First-principles data

At the DFT-PBEsol level, tetragonal ordered Rb$_{0.5}$Li$_{0.5}$Au [P4/mmm] shows a lowest zone-center optical phonon frequency (negative if imaginary) of 49.34 1/cm. At the DFT-PBE level, monoclinic Ni$_{3}$Fe$_{2}$Mn [P2/m] (+3% (001) biaxial strain, out-of-plane dimension fixed) (remark: doubtful) shows an energy difference ΔE with respect to the unstrained lattice of 24.47 meV/atom. According to DFT-PBE, rhombohedral TiPbO$_{3}$ [R3m] (remark: without LO-TO splitting) has a highest Γ-point phonon frequency of 568 1/cm. Experimentally, TiPbO3 (tetragonal perovskite, P4mm) has a highest zone-centre phonon of 626.8 cm⁻¹ (ceramic, 300 K, unpolarised Raman). According to DFT-PBE, orthorhombic NaSbSTe [Pmm2] has a maximum first-shell bond length around sodium of 3.055 angstrom. According to DFT-PBE, Cd2BeS2Se [P3m1] has a mean atomic volume of 23.2 Å³ per atom. At the DFT-PBE level, rhombohedral AuSbO$_{2}$ [R-3m] (cell parameters taken from AuAlO$_{2}$) shows a mean nearest-neighbor separation of 2.263 angstrom and an average Sb-site bond length (6 nearest neighbors) of 2.231 angstrom. At the DFT (LDA) level, Hg3SeTe2 [P3m1] shows a mean atomic volume of 31.9 Å³ per atom. At the DFT (LDA) level, orthorhombic Fe$_{2}$SiO$_{4}$ [Fmm2] (shear strain of +2.25% between the [010] and [100] directions) shows a mean nearest-neighbor separation of 1.732 angstrom, a distance from silicon to the closest atom in its first coordination shell of 1.637 angstrom and a maximum first-shell bond length around silicon of 1.643 angstrom.